SCAN predicts that β-Ge3N4 has a computed electronic band gap of 2.27 eV. r2SCAN predicts that ZnMg5O6 (space group Amm2) has a lattice constant a of 4.211 angstrom, a length of lattice vector b of 3.484 angstrom and a cell parameter along the c axis of 18.07 angstrom. PBEsol predicts that N replacing C (next to 4 Nb and 2 Ta) in NbTaC2 (space group P4/mmm) (1 out of 16) has a density of electronic states g(E) within roughly 0.4 eV on either side of the Fermi level of 0.326 states/eV per atom. r2SCAN predicts that Al2PO5 (space group P-1) has an electron effective mass m* of 1.46 m₀. PBE gives CoVZr2H6 (space group Amm2) a density of electronic states g(E) within roughly 0.2 eV on either side of the Fermi level of 0.441 states/eV per atom, a spin polarization near E_F of -15.64 % and a largest single-site spin moment (m_max) of 0.640 μ_B. PBEsol gives a (100) slab of TiSe (space group Pnma) (12.8 Å thin film) (remark: doubtful: the cells may differ in a second way, such as a distortion that only some of them made, so their differences needn't come from the stated change) a surface energy γ of 1.75 J/m2. PBE gives ZnAg4MgLi2 (space group R-3m) a lattice constant a of 4.546 angstrom, a cell parameter along the c axis of 22.30 angstrom, a crystallographic density D_x of 6.676 g cm⁻³, a mean nearest-neighbour distance of 2.732 angstrom and a smallest interatomic separation of 2.708 angstrom. PBE gives a neutral S monovacancy in a sheet of SnZrS2Se2 (cell size N_atoms = 36) a computed ε(lowest unoccupied) − ε(highest occupied) of 0.000 eV. HSE06 gives AgLiS (space group P4_2/mmc) a computed electronic band gap of 1.31 eV. r2SCAN gives Pb6TeS2Se3 (space group Cm) a ΔE_mix vs. Cm Pb2SSe and Cm Pb2TeSe of 6.013 meV atom⁻¹. HSE06 gives a neutral Ge vacancy in a sheet of GeSSe (under -1% of biaxial strain in its plane, 36-atom cell) a computed largest eigenvalue gap in the neighborhood of the Fermi level of 0.514 eV and a largest single-site spin moment (m_max) of 0.071 μ_B. LDA (VWN) gives a free-standing 2D crystal of PbBr2 (space group R-3m) (number of layers: 2) a computed electronic band gap of 2.49 eV. As measured, bulk PbBr2 (Pnma) has a band gap of 4.1 eV (8 K, two-photon excitation spectroscopy). PET-OMAD-S (machine-learned potential) gives a (100) slab of TiWO4 (space group I-4m2) (5.9 Å thin film) a surface energy γ of 1.54 J/m2. PBEsol gives a thin film exposing the (001) face of MnO (thickness ~11 Å, Fe replacing the outermost Mn atoms) a computed electronic band gap of 0.00 eV. PBE gives ZnMg2Ba3B3O9F3 (space group R3) a crystallographic density D_x of 4.302 g cm⁻³, a mean nearest-neighbour distance of 1.764 angstrom, a lattice constant a of 8.953 angstrom, a cell parameter along the c axis of 12.67 angstrom, a mean nearest-neighbour (NN) distance of zinc for a coordination number of 5 of 2.077 angstrom and a mean nearest-neighbour (NN) distance of magnesium for a coordination number of 5 of 2.019 angstrom. PBE gives a (11-20) slab of ilmenite-type SnMgO3 (8.0 Å thin film) a mean nearest-neighbour distance of 2.023 angstrom, a slab thickness d between the centres of the outermost atoms of 7.371 angstrom and a smallest interatomic separation of 1.925 angstrom. LDA gives Sb replacing Sn (site 3 of 3) in Sn3CuO4 (space group P4mm) (1 out of 12) a density of electronic states g(E) within roughly 0.4 eV on either side of the Fermi level of 0.136 states/eV per atom. r2SCAN+SOC predicts that a neutral Ti antisite on the Nb site in Al2Ru4NbTi (space group R-3m) (cell size N_atoms = 32) (remark: doubtful) has a density of electronic states g(E) within roughly 0.4 eV on either side of the Fermi level of 0.523 states/eV per atom. PW91 gives CrCsAsPTe7 (space group P1) (remark: doubtful: the gap is so narrow that the bands may be inverted) a hole effective mass (harmonic mean over directions) of 0.720 m₀. PET-OMAD-S (machine-learned potential) gives Zn2HgCd2Se5 (space group Cm) a VRH shear modulus G of 19.12 GPa, a VRH-averaged elastic modulus E of 51.39 GPa and a highest Gamma-point phonon wavenumber of the calculated cell of 212.0 cm^-1. PBEsol gives a (11-20) slab of ZnK4CSe (space group R3m) (8.3 Å thin film) (remark: doubtful: it includes the strain energy of another functional's geometry) a surface energy γ of 0.37 J/m2. PBE predicts that TiSiO4 (space group Cmmm) (remark: doubtful) has a static ε_r of 168.7. When Ti0.5Si0.5O2 (alloy) is measured, the static permittivity is 23 (sol-gel film calcined at 600 C, 0.5 kHz to 13 MHz, approximate). LDA predicts that Te replacing I in B1 RbI (1 out of 16) (remark: doubtful: it includes the strain energy of another functional's geometry) has a substitution energy of 3.15 eV. LDA predicts that a (11-20) slab of ZrZnO3 (space group R3c) (7.9 Å thin film) (remark: doubtful: it includes the strain energy of another functional's geometry) has a surface energy γ of 1.60 J/m2. optB88-vdW gives a (100) slab of Si2CGe (space group Pmn2_1) (10.0 Å thin film) a conduction band minimum below the vacuum level of 4.66 eV. HSE06@PBE gives a (11-20) slab of GeS (space group R3m) (7.5 Å thin film) an ionization energy of 5.17 eV. In experiments on GeS (orthorhombic layered, Pnma), the ionisation energy is 5.74 eV (XPS). PBE predicts that LiOs2AgO6 (space group R32) has a density of electronic states g(E) within roughly 0.4 eV on either side of the Fermi level of 0.570 states/eV per atom. PET-OMat-S (machine-learned potential) predicts that In3NiPd (space group P3m1) (remark: without LO-TO splitting) has a highest optical phonon frequency at Γ of 195 cm^-1. PBE gives F replacing O (next to 4 Zn) in Zn2CdMgO4 (space group P3m1) (1 out of 16) a lattice constant a of 3.377 angstrom, a cell parameter along the c axis of 11.06 angstrom, an average distance from the dopant site to its 4 nearest neighbors of 2.225 angstrom and a change in average atomic volume of 1.712 %. PBE gives a (11-20) slab of NbVCN (space group P3m1) (4.4 Å thin film) a density of electronic states g(E) within roughly 0.2 eV on either side of the Fermi level of 0.816 states/eV per atom. LDA predicts that a (010) slab of ZnMgO2 (space group Cm) (8.3 Å thin film) has a surface energy γ of 1.63 J/m2. PBE gives a (0001) slab of hexagonal Na3Sb (space group P6_3/mmc) (4.8 Å thin film) an ionization energy of 2.77 eV. In the lab, Na3Sb (P63/mmc) shows an ionisation energy of 3.1 eV (film, photoelectric threshold energy, photoemission threshold).